First-principles data

Q: What does WC give for hexagonal VRu3 (No. 194)?
A: The near-Fermi-level density of states (DOS, window half-width ≈ 0.2 eV) is 1.367 states/eV per atom.

Q: What does SCAN+rVV10 give for tetragonal ordered Zr2Ge0.5Si0.5 (No. 97)?
A: The near-Fermi-level density of states (DOS, window half-width ≈ 0.2 eV) is 0.458 states/eV per atom.

Q: What does r²SCAN give for tetragonal dicobalt boride (No. 140) (+1.6% biaxial strain in (001), no Poisson relaxation)?
A: The near-Fermi-level density of states (DOS, window half-width ≈ 0.2 eV) is 0.517 states/eV per atom, the spin polarization P close to the Fermi level is -58.60 %, the maximum spin magnetic moment on a single atom is 1.476 Bohr magnetons, the energy difference ΔE with respect to the unstrained lattice is 8.898 meV per atom and the average in-plane stress (σxx + σyy)/2 (tensile > 0) is 9.845 GPa.
In experiments on unstrained Co2B (I4/mcm), the ordered moment is 0.764 μB (for Co, saturation magnetization).

Task: estimate the GGA-PBEsol result for TiCuGe (P4/nmm) (on the lattice of ZrCuGe).
Answer: near-Fermi-level density of states (DOS, window half-width ≈ 0.2 eV) 0.598 states/eV per atom, Drude plasma energy ħω_p averaged over directions 3.740 eV, unscreened plasma energy in the basal plane 3.760 eV, Drude plasma frequency for light polarized along c 3.699 eV, direction-averaged ρλ 14.23 10⁻¹⁶ Ω m² and in-plane ρ0 × λ (⊥ c) 14.77 10⁻¹⁶ Ω m²

Task: estimate the r²SCAN+SOC result for hexagonal Sc2S (No. 186).
Answer: near-Fermi-level density of states (DOS, window half-width ≈ 0.2 eV) 0.901 states/eV per atom

Q: What does rev-vdW-DF2 give for orthorhombic In4AsP2Te (No. 65)?
A: The near-Fermi-level density of states (DOS, window half-width ≈ 0.2 eV) is 0.445 states/eV per atom.

Q: What does BEEF-vdW give for MgPt2In (Pmm2)?
A: The near-Fermi-level density of states (DOS, window half-width ≈ 0.2 eV) is 0.305 states/eV per atom and the average vF is 9.370 10⁵ m/s.

Task: estimate the optB86b-vdW result for hexagonal Ru2Si (No. 189) (constrained to the Pd2Si lattice).
Answer: near-Fermi-level density of states (DOS, window half-width ≈ 0.2 eV) 1.276 states/eV per atom and maximum spin magnetic moment on a single atom 0.000 Bohr magnetons

Q: What does r²SCAN+D3(BJ) give for trigonal Y2ZrN3 (No. 164) (under an applied pressure of 4 GPa)?
A: The near-Fermi-level density of states (DOS, window half-width ≈ 0.2 eV) is 0.178 states/eV per atom.

Task: estimate the TM result for hexagonal W4ZnGeC2 (No. 187).
Answer: near-Fermi-level density of states (DOS, window half-width ≈ 0.2 eV) 0.450 states/eV per atom

Q: What does r²SCAN+D3(BJ) give for orthorhombic Ti4N3 (No. 65)?
A: The near-Fermi-level density of states (DOS, window half-width ≈ 0.2 eV) is 0.495 states/eV per atom.

Task: estimate the DFT-LDA result for tetragonal HfSc3In4 (No. 139).
Answer: near-Fermi-level density of states (DOS, window half-width ≈ 0.2 eV) 1.010 states/eV per atom

Q: What does r²SCAN give for tetragonal MgSc2Zr (No. 123)?
A: The near-Fermi-level density of states (DOS, window half-width ≈ 0.2 eV) is 1.012 states/eV per atom, the average vF is 2.462 10⁵ m/s, the Drude plasma energy ħω_p averaged over directions is 2.969 eV, the unscreened plasma energy in the basal plane is 3.419 eV, the Drude plasma frequency for light polarized along c is 1.750 eV and the direction-averaged ρλ is 19.00 10⁻¹⁶ Ω m².

Q: What does r²SCAN+D3(BJ)-ATM give for orthorhombic TiGe (No. 62) (constrained to the TiSi lattice)?
A: The near-Fermi-level density of states (DOS, window half-width ≈ 0.2 eV) is 0.245 states/eV per atom.

Q: What does TM give for cubic Cs2CuPbF6 (No. 225) (constrained to the Cs2AgPbF6 lattice) (remark: doubtful: the cell isn't fully relaxed)?
A: The near-Fermi-level density of states (DOS, window half-width ≈ 0.2 eV) is 0.388 states/eV per atom, the spin polarization P close to the Fermi level is -99.97 % and the maximum spin magnetic moment on a single atom is 0.709 Bohr magnetons.

Q: What does vdW-DF-cx give for orthorhombic WMoCuPt (No. 47)?
A: The near-Fermi-level density of states (DOS, window half-width ≈ 0.2 eV) is 0.760 states/eV per atom and the average vF is 4.142 10⁵ m/s.